DFT results

Q: What does DFT (PBE) give for TaTiSi2 (Cmmm)?
A: The V/N is 15.4 Å3/atom.

Task: estimate the DFT (PBE) result for Si2GeSn (R3m) (-1.5% biaxial strain in the (10-10) plane).
Answer: V/N 24.3 Å3/atom

Task: estimate the PET-OMAD-S (machine-learned potential) result for Br2 Ca4 N1 Sb1 (I-4m2, tetragonal) (P = 3 GPa).
Answer: V/N 24.1 Å3/atom

Task: estimate the DFT-LDA result for nickel dioxide (R-3m, rhombohedral) ((0001) biaxial strain, ε = +2.4%).
Answer: V/N 10.4 Å3/atom

Task: estimate the PET-OMat-S (machine-learned potential) result for Hf1 N3 Zr2 (P-3m1, trigonal).
Answer: V/N 12.0 Å3/atom

Q: What does PET-OMAD-S (machine-learned potential) give for orthorhombic molybdenum digermanide?
A: The V/N is 15.4 Å3/atom.
In experiments on it, the volume is 15.65 Å³/atom (diffraction).

Q: What does PET-OMat-S (machine-learned potential) give for Ge1 Ni2 Pt2 Si3 (Pm, monoclinic)?
A: The V/N is 14.1 Å3/atom.

Q: What does DFT (PBEsol) give for Ba1 Ca1 O6 Ti2 (P4/mmm, tetragonal) (uniaxial strain ε = +2.25% along [100])?
A: The V/N is 12.1 Å3/atom.

Q: What does WC give for NiAs-type beryllium telluride?
A: The V/N is 18.9 Å3/atom.

Task: estimate the PET-OMat-S (machine-learned potential) result for KLaTi2O6 (P4/mmm) (+1.5% biaxial strain in the (100) plane).
Answer: V/N 12.5 Å3/atom

Task: estimate the DFT (PBE) result for Al2 Lu1 O6 Y1 (I-42m, tetragonal) (P = 10 GPa).
Answer: V/N 9.7 Å3/atom

Task: estimate the DFT (PBE) result for tetrarooseveltite (bismuth arsenate) ((001) biaxial strain, ε = -2%).
Answer: V/N 12.9 Å3/atom
Experiment gives unstrained BiAsO4 (I41/a) a volume of 12.58 Å³/atom (diffraction).